DFT results

DFT-HSE06 gives Ba11Te9Cl4 (R-3m) a theoretical band gap of 2.58 eV. r2SCAN+U predicts that BiCo3O6 (P1) has a magnetic moment of 0.40 μB per atom. r2SCAN+rVV10 predicts that Mg2PoTe (P3m1) has a density of 4.59 g/cm³, an energy above competing phases of 3 meV/atom and a cohesive energy of 3.02 eV/atom. drift-diffusion with HSE06 capture coefficients and PBE+U band edges corrected to HSE06 predicts that the Ca center in a 800 nm layer of Ga14In22N36 doped at 4·10¹⁷ cm⁻³ has an open-circuit voltage of 0.909 V and a solar efficiency of 5.68 %. DFT-r2SCAN gives Tm6Cu16Al7 (Fm-3m) (remark: 4f moments left out) a magnetic moment of 0.00 μB per atom. DFT-PBEsol gives ⅔ H + ⅓ NH2 on diamond (111) at +3% strain a grafting energy of 0.315 eV per site. Our DFT code (r2SCAN) predicts that ZnO doped to 10^18.3 cm⁻³ with lithium and grown at 1300 °C in 10^−0.5 bar of hydrogen with the anion chemical potential a fraction 0.9 of the way from the anion-poor to the anion-rich limit (remark: hydrogen from H2 or its compound with the anion, whichever gives it the lower chemical potential) has a Fermi level at 300 K of 0.164 eV, an acceptor level of 0.234 eV, a log10 of the solubility per cm³ of 21.22 and a supersaturation of -1.43 eV. DFT-r2SCAN gives CuNiF4 (Cmmm) a theoretical least direct gap of 0.69 eV. a calculation of Ce³⁺'s light (PBEsol ΔSCF and a learned potential's force constants) predicts that Sr3H2(BH4)2F2 (P-1) (site: Sr1) has a width of each of Ce³⁺'s two emission bands at 300 K of 392 meV. r2SCAN+rVV10 gives LaCuS2 (P21/c) a magnetic moment of 0.00 μB per atom. VASP (PBEsol with hybrid band edges) predicts that 700 °C-grown SnSe + 40% SnS alloy (anion share 0.9, Li dopant at 10^18.6 atoms/cm³) (remark: in holes, at the solubility limit) has a log10 of the doping limit per cm³ of 20.23. DFT-PBEsol predicts that NbPt5P (P4/mmm) has a density of 17.03 g/cm³ and a states at Fermi level of 0.69 per eV per atom. Our DFT code (PBE) gives Pt3Ge on Ru(0001) at 150 °C a lowest exchange energy with the second layer of 0.94 eV, a M-CO stretch of atop CO of 458 cm⁻¹, a C-O stretch of atop CO of 2067 cm⁻¹, a desorption temperature of 327 K and a CO coverage of 0.25 ML. DFT-r2SCAN predicts that 1L-MoS2 (+2 C, +2 H, −2 S), config. 298352 has an energy from the start of 0.04 eV. DFT-r2SCAN predicts that ErRuSi(001) surface (P4/nmm) has an adsorption energy of N by r2SCAN of -1.49 eV. DFT-r2SCAN predicts that CoRhO3(01-12) surface (R-3) (spin-unpolarized) has a surface energy of 1.66 J/m². RPBE gives PrFe2P2(001) surface (I4/mmm) (remark: on the Pr side of (001), nearest to P and Pr) a barrier to splitting gaseous N2 in RPBE of 1.32 eV, a barrier to splitting adsorbed N2 in RPBE of 1.49 eV and a transition-state energy for splitting N2 in RPBE of 1.32 eV. As measured, PbSnF4 (fluorite, Fm-3m) has a band gap of 3.5 eV (quenched to room temperature). DFT-r2SCAN gives α-PbSnF4 a theoretical band gap of 3.82 eV. DFT-r2SCAN gives Li2MgO2 (P-3m1) (face: (0 0 1)) a mean surface energy of the equilibrium shape of 0.75 J/m², a share of the equilibrium shape on its main form of face of 62 %, a flatness of the equilibrium shape of 1.66, an elongation of the equilibrium shape of 1, a sphericity of the equilibrium shape of 0.81 and a formation energy of a 5 nm particle of -2.291 eV per atom. optB86b-vdW predicts that TlSn2F5 (P21/m) has a formation energy of -2.21 eV per atom. r2SCAN+rVV10 predicts that Mg3I5Cl (P31m) has a theoretical least direct gap of 4.39 eV. rev-vdW-DF2 gives ZnSnF6 (R-3) a formation energy of -2.50 eV per atom. DFT-r2SCAN gives the (110) surface of TaMnFeSi (F-43m) (no spin) a surface energy of 2.98 J/m². VASP (PBEsol with hybrid band edges) predicts that MoSe2 incorporating 30% MoS2 and 10^19.5 niobium atoms per cm³, grown at 900 °C with anion share 1 under a hydrogen pressure of 10^−4 bar and subsequently heat-treated at 550 °C (remark: hydrogen from H2 or its compound with the anion, whichever gives it the lower chemical potential) has a log10 of the holes per cm³ of 18.45, an acceptor level of 0.156 eV and a supersaturation of -0.419 eV.